formula	space group	lab value	functional	remark	net spin moment [μB per atom]
Cd3SeS2	Cc, #9	-	r2SCAN+rVV10	-	0.00
FePrO3	Pnma, #62	-	r2SCAN+U	4f moments left out	0.00
HfCa4As4	C2/c, #15	-	r2SCAN+rVV10	-	0.00
VSnYS5	P4/nmm, #129	-	r2SCAN+rVV10	-	0.00
BaAlO4	P-3m1, #164	-	r²SCAN	the magnetic order is undecided	0.17
Ir2Ni2S5	Pbcn, #60	-	r2SCAN+rVV10	-	0.00
Ga2TeF4	Pc	-	r2SCAN+rVV10	-	0.00
B2 nickel monoaluminide	Pm-3m, #221	-	PBEsol	-	0.00
Al2Fe2Si3	P42, #77	-	r²SCAN	-	0.00
FeY2Li2S5	P-1, #2	-	r²SCAN	-	0.00
Ca2AsN3	Cmc21, #36	-	r²SCAN	-	0.00
SrCu2F6	P21/c	-	r2SCAN+rVV10	-	0.11
Zr3SrCS5	Cmc21, #36	-	r²SCAN	-	0.00
RuGa2O7	P21/c, #14	-	r2SCAN+rVV10	-	0.00
CuPd5Ir2Mn4	P4/mmm, #123	-	r²SCAN	-	0.00
CdSrI4	Cmcm, #63	-	r2SCAN+rVV10	-	0.00
Ga2PtCoO6	Pnnm, #58	-	r2SCAN+U	the magnetic order is undecided	0.00
Bi4O5S	C2/c, #15	-	r2SCAN+rVV10	-	0.00
Ba2CuN2	I4/mmm	-	r²SCAN	the magnetic order is undecided	0.20
Ir2MnO5	C2/m, #12	-	r2SCAN+U	the magnetic order is undecided	0.10
ZnVC	P-3, #147	-	r²SCAN	-	0.00
delafossite copper tantalum nitride	-	-	B3LYP	-	0.00
CoZn2	I4/mmm	-	r²SCAN	-	0.00
Sc2Sr2O5	P21/c, #14	-	r2SCAN+rVV10	-	0.00
ZrTiVMn2Ni	Cm	-	r²SCAN	-	0.31
Cu4Sc4O9	P21/m	-	r2SCAN+U	-	0.00
MnFe2Ge	P4/mmm, #123	MnFe2Ge (alloy, P63/mmc): saturation moment per atom = 1.375 μB (saturation magnetization)	r²SCAN	-	1.85
hexagonal Ge2Sb2Te5	P-3m1	-	r2SCAN+D4	-	0.00
CoV2GeSb	P-6m2, #187	-	r²SCAN	-	0.00
Sr4ZnO5	P21	-	r²SCAN	-	0.00
HfMnAl	Imma	-	r²SCAN	-	0.00
NiCsO2	I-42d, #122	-	HSE06	-	0.00